rutile-type osmium(IV) oxide was studied in GGA-PBE, where its V/N equals 10.8 Å^3/atom. Measurements on OsO2 (P42/mnm) find a volume of 10.75 Å³/atom (diffraction).

Al6P5N in P31m was studied in GGA-PBE, where its V/N equals 18.7 Å^3/atom.

AlBN2 in Pmc21 was studied in GGA-PBEsol, where its density ρ equals 3.393 g cm⁻³, its average distance from each atom to its closest neighbor equals 1.657 Å, its Al–neighbour distance averaged over the 4 closest atoms equals 1.867 Å and its B–neighbour distance averaged over the 4 closest atoms equals 1.620 Å.

LiYTe2 in R-3m was studied in GGA-PBEsol, where its elastic tensor component C13 equals 20.80 GPa, its elastic tensor component C33 equals 56.96 GPa, its elastic tensor component C44 equals 19.42 GPa, its Poisson's ratio (Hill) equals 0.247, its polycrystalline P-wave velocity equals 3.526 km s⁻¹ and its v_t (polycrystal) equals 2.045 km s⁻¹.

Within GGA-PBEsol, zinc-blende gallium monophosphide in F-43m is found to have an electron effective mass of 0.30 m_e. In experiments on it, the electron mass is 0.35 m_e (zincblende, X minimum).

Hf2CuAl in P4/mmm was studied in GGA-PBE, where its minimum optical phonon frequency ω_min at the Γ point (imaginary modes negative) equals 78.98 cm⁻¹.

cubic BaF2 in Fm-3m was studied in PET-OMAD-S (machine-learned potential), where its polycrystalline P-wave velocity equals 4.317 km s⁻¹, its v_t (polycrystal) equals 2.108 km s⁻¹ and its Debye temperature from elastic wave velocities equals 262.1 K. Experimentally, it has a longitudinal speed of sound of 4.342 km/s (fluorite, 298 K, Hill average, pulse superposition), a transverse speed of sound of 2.28 km/s (fluorite, polycrystal) and a Debye temperature of 286 K (fluorite, low-temperature limit).

Within GGA-PBE, CsO3Br in R3m is found to have a calculated bandgap energy of 3.92 eV.

Within EAM (force field), AgAl in R-3m is found to have a V/N of 16.7 Å^3/atom. Experiment gives it a volume of 17.18 Å³/atom (diffraction).

Pd in Fm-3m (+1.5% biaxial strain in the (001) plane) was studied in GGA-PBEsol, where its basal-plane resistivity scaling figure of merit (ρ_0λ) equals 4.013 10⁻¹⁶ Ω m², its ρλ product along [001] equals 4.145 10⁻¹⁶ Ω m², its strain energy equals 2.968 meV/atom and its direction-averaged in-plane stress σ_ip (positive for tension) equals 1.999 GPa.

fcc elemental lithium (+1.2% biaxial strain in the (110) plane) was studied in r²SCAN, where its calculated bandgap energy equals 0.00 eV. As measured, unstrained Li (bcc, Im-3m) has a band gap of 0 eV (a metal, no gap).

Within r²SCAN, AlBP2 in P-4m2 is found to have a V/N of 15.9 Å^3/atom.